First-principles data

Ag2Li4La [I4/mmm]
functional: DFT-HSE06
DOS within ~0.2 eV of E_F: 0.486 states/eV per atom

TaLuP2 [P63/mmc]
functional: DFT-HSE06
DOS within ~0.2 eV of E_F: 0.043 states/eV per atom
arithmetic mean of the Voigt and Reuss shear moduli: 89.17 GPa
VRH Young's modulus: 222.0 GPa
single-crystal elastic constant C11: 249.9 GPa
single-crystal elastic constant C12: 100.0 GPa
single-crystal elastic constant C13: 90.95 GPa

L10 iron platinum [P4/mmm]
functional: r²SCAN+rVV10
DOS within ~0.2 eV of E_F: 0.602 states/eV per atom
⟨v_F⟩: 5.431 10⁵ m/s
DOS spin polarization near E_F: -53.96 %
highest spin magnetic moment among all atomic sites: 3.268 Bohr magnetons
experiment: ordered moment 2.8 μB (for Fe, by neutron diffraction, on a bulk sample)

AlInNi2Pt2Ti2 [P-4m2]
functional: r²SCAN+SOC
DOS within ~0.2 eV of E_F: 0.754 states/eV per atom

Sn2Au2InAg [R3m]
functional: HSEsol
DOS within ~0.2 eV of E_F: 0.274 states/eV per atom

AlZn2YMg [I-4m2]
functional: r²SCAN+SOC
DOS within ~0.2 eV of E_F: 0.395 states/eV per atom

Sn2CuSrSi [I4mm]
functional: MS1
DOS within ~0.2 eV of E_F: 0.211 states/eV per atom

Hf3WCN3 [Amm2]
functional: rev-vdW-DF2
DOS within ~0.2 eV of E_F: 0.315 states/eV per atom

Ru2Ni [P-3m1]
functional: DFT-r2SCAN
DOS within ~0.2 eV of E_F: 1.348 states/eV per atom
⟨v_F⟩: 3.785 10⁵ m/s
ħω_p (directional average): 7.553 eV
in-plane Drude plasma frequency: 8.131 eV
free-carrier plasma energy in the c direction: 6.241 eV
directionally averaged resistivity–mean free path product: 4.341 10⁻¹⁶ Ω m²

Al2GaN2Sb [Cm]
functional: DFT-r2SCAN
DOS within ~0.2 eV of E_F: 0.142 states/eV per atom

Ta2Se3 [P21/m]
functional: r²SCAN+SOC
DOS within ~0.2 eV of E_F: 0.374 states/eV per atom

WVS2Se2 [Cm]
functional: r²SCAN+rVV10
DOS within ~0.2 eV of E_F: 0.466 states/eV per atom

Ga3AlN3P [P3m1]
functional: LAK
DOS within ~0.2 eV of E_F: 0.037 states/eV per atom

Ag3Zn4 [I4/mmm]
functional: DFT-r2SCAN
DOS within ~0.2 eV of E_F: 0.249 states/eV per atom

NbZr3CN3 [Pmm2]
functional: DFT-HSE06
remark: doubtful: the k-mesh, or the interpolation on it, may be too coarse
DOS within ~0.2 eV of E_F: 0.251 states/eV per atom

PdRh [P-6m2], keeping the PtPd lattice
functional: DFT-PBEsol
DOS within ~0.2 eV of E_F: 2.058 states/eV per atom
⟨v_F⟩: 2.615 10⁵ m/s
DOS spin polarization near E_F: -4.54 %
highest spin magnetic moment among all atomic sites: 0.438 Bohr magnetons
ħω_p (directional average): 6.125 eV
in-plane Drude plasma frequency: 6.371 eV

ScZrRuCu [F-43m]
functional: DFT-HSE06
DOS within ~0.2 eV of E_F: 0.483 states/eV per atom

PtTiS2Te2 [P3m1]
functional: r²SCAN+SOC
DOS within ~0.2 eV of E_F: 0.566 states/eV per atom
highest spin magnetic moment among all atomic sites: 0.263 Bohr magnetons
magnitude of the largest atomic orbital magnetic moment: 0.003 Bohr magnetons

Ge2Si2C [R3m], +2.4% equibiaxial strain in (0001), other strain components zero
functional: DFT (LDA)
DOS within ~0.2 eV of E_F: 0.102 states/eV per atom
strain energy: 12.71 meV atom⁻¹
mean biaxial stress (tension positive): 5.159 GPa

OsOBr2 [Immm], keeping the OsOCl2 lattice
functional: r²SCAN+D3(BJ)
DOS within ~0.2 eV of E_F: 0.226 states/eV per atom
⟨v_F⟩: 7.904 10⁵ m/s

AuPt3Ca2 [R-3m]
functional: DFT-HSE06
DOS within ~0.2 eV of E_F: 0.450 states/eV per atom
arithmetic mean of the Voigt and Reuss shear moduli: 52.44 GPa
VRH Young's modulus: 138.2 GPa
single-crystal elastic constant C11: 211.9 GPa
single-crystal elastic constant C12: 91.24 GPa
single-crystal elastic constant C13: 81.84 GPa

AlAu [P6/mmm]
functional: SCAN
DOS within ~0.2 eV of E_F: 0.337 states/eV per atom

α′-Ag3In [Pm-3m], -1% uniaxial strain along [111]
functional: BEEF-vdW
DOS within ~0.2 eV of E_F: 0.323 states/eV per atom
⟨v_F⟩: 11.75 10⁵ m/s

CuSbSe [Pmn21]
functional: DFT-PBEsol
DOS within ~0.2 eV of E_F: 0.334 states/eV per atom
arithmetic mean of the Voigt and Reuss shear moduli: 23.17 GPa
VRH Young's modulus: 63.41 GPa
ħω_p (directional average): 4.190 eV
directionally averaged resistivity–mean free path product: 18.68 10⁻¹⁶ Ω m²
isotropic Poisson ratio (VRH): 0.368